1. Li$_{2}$Zn(CO$_{3}$)$_{2}$ (space group #148): r²SCAN+rVV10 bulk modulus B$_{0}$ 72 GPa
2. CaB$_{2}$C$_{6}$ (space group #42): r²SCAN+rVV10 bulk modulus B$_{0}$ 141 GPa
3. rock-salt ZrN (space group Fm-3m): r²SCAN bulk modulus B$_{0}$ 264 GPa [measured: bulk modulus 249 GPa (cubic rocksalt)]
4. Lu$_{2}$Co$_{3}$Si$_{5}$ (space group #15): r²SCAN bulk modulus B$_{0}$ 156 GPa
5. triclinic CaHPO$_{4}$ (space group #1): r²SCAN bulk modulus B$_{0}$ 80 GPa
6. CaPtSi (space group Pnma): r²SCAN bulk modulus B$_{0}$ 110 GPa
7. NbNiAs (space group Pnma): r²SCAN bulk modulus B$_{0}$ 201 GPa
8. VTcGa (space group I4mm): r²SCAN bulk modulus B$_{0}$ 195 GPa
9. La$_{2}$Os (space group #62): r²SCAN bulk modulus B$_{0}$ 58 GPa
10. Ta3Mn7FeAl (space group P3m1): r²SCAN bulk modulus B$_{0}$ 116 GPa
11. rock-salt MgS: r²SCAN+rVV10 bulk modulus B$_{0}$ 82 GPa [measured: bulk modulus 78.9 GPa (powder, high-pressure equation of state)]
12. Lu$_{2}$IrGe$_{2}$ (space group #12): r²SCAN bulk modulus B$_{0}$ 115 GPa
13. CoGa$_{2}$ (space group #123): r²SCAN bulk modulus B$_{0}$ 133 GPa
14. NbVB$_{4}$ (space group #191): r²SCAN bulk modulus B$_{0}$ 295 GPa
15. Li$_{2}$Al$_{2}$SiO$_{6}$ (space group #21): r²SCAN bulk modulus B$_{0}$ 121 GPa
16. LuMn$_{2}$Si$_{2}$ (space group #139): r²SCAN bulk modulus B$_{0}$ 134 GPa
17. Cu2HgSiTeS3 (space group Cm): r²SCAN bulk modulus B$_{0}$ 69 GPa
18. Eu2OsH6 (space group Fm-3m): r²SCAN bulk modulus B$_{0}$ 58 GPa
19. Cu$_{5}$O$_{2}$(PO$_{4}$)$_{2}$ (space group #2): r²SCAN+U bulk modulus B$_{0}$ 77 GPa
20. Sc$_{3}$Au$_{4}$Zn$_{2}$ (space group #38): r²SCAN bulk modulus B$_{0}$ 110 GPa
21. ZnPdTeO6 (space group P-31c): r²SCAN+rVV10 bulk modulus B$_{0}$ 155 GPa
22. Sc$_{3}$S (space group #63): r²SCAN bulk modulus B$_{0}$ 75 GPa
23. β-Sr2SiO4 (space group P21/c): r²SCAN bulk modulus B$_{0}$ 92 GPa
24. DyNiGa (space group Pnma): r²SCAN bulk modulus B$_{0}$ 100 GPa
25. Sb2O5 (space group C2/c): r²SCAN+rVV10 bulk modulus B$_{0}$ 159 GPa
26. VMn$_{2}$NiAs$_{2}$ (space group #26): r²SCAN bulk modulus B$_{0}$ 104 GPa
27. CsAsCl$_{4}$ (space group #57): r²SCAN bulk modulus B$_{0}$ 8 GPa
28. NaMgF3 (space group Cmcm): r²SCAN bulk modulus B$_{0}$ 72 GPa [measured: bulk modulus 54 GPa (powder, high-pressure XRD equation of state extrapolated to zero pressure)]
29. ilmenite-type LiAsO$_{3}$: r²SCAN+rVV10 bulk modulus B$_{0}$ 112 GPa
30. YSb3Te6 (space group P21/m): r²SCAN+rVV10 bulk modulus B$_{0}$ 29 GPa
31. Mn$_{3}$FeCo$_{4}$ (space group #123): r²SCAN bulk modulus B$_{0}$ 205 GPa
32. Li$_{2}$W$_{2}$O$_{7}$ (space group #2): r²SCAN+U bulk modulus B$_{0}$ 64 GPa